DFT results

LDA run on VCo (space group Pm-3m, no. 221) finished: mean atomic volume = 11.3 Å3/atom
mBEEF run on CaAg2Te2 (space group P-3m1) finished: mean atomic volume = 27.7 Å3/atom
LDA run on Rb3Ag2I5 (space group Immm) finished: mean atomic volume = 34.4 Å3/atom
TM run on Nb2WMo (space group P4mm, no. 99) finished: mean atomic volume = 16.6 Å3/atom
r²SCAN run on Ga3In2S2 (space group R-3m) finished: mean atomic volume = 20.5 Å3/atom
r²SCAN run on HfSe2 (space group Pbca) finished: mean atomic volume = 22.7 Å3/atom
HSE run on L12 trinickel aluminide, +2% axial strain in the [001] direction finished: mean atomic volume = 11.2 Å3/atom
LDA run on Ti4Si3GeS4 (space group I-42m) finished: mean atomic volume = 14.3 Å3/atom
r²SCAN run on TaNi6Al (space group P4/mmm) finished: mean atomic volume = 11.5 Å3/atom
MS2 run on Ge2O (space group P-3m1, no. 164) finished: mean atomic volume = 14.0 Å3/atom
HSE run on Au4AgIn (space group C2/m, no. 12), +0.8% axial strain in the [001] direction finished: mean atomic volume = 18.2 Å3/atom
rVV10 run on HgSe (space group Pnma) finished: mean atomic volume = 28.9 Å3/atom; vs lab value: HgSe (F-43m): volume 28.15 Å³/atom (diffraction)
r²SCAN run on Hg2GaAl (space group C2/m, no. 12) finished: mean atomic volume = 20.7 Å3/atom
LDA run on CaScAs (space group P4/nmm) finished: mean atomic volume = 21.9 Å3/atom
SCAN run on MgTiCu4 (space group F-43m, no. 216) finished: mean atomic volume = 13.2 Å3/atom
GGA-PBEsol run on Mg2Cd5Se2Te5 (space group R3m) finished: mean atomic volume = 32.0 Å3/atom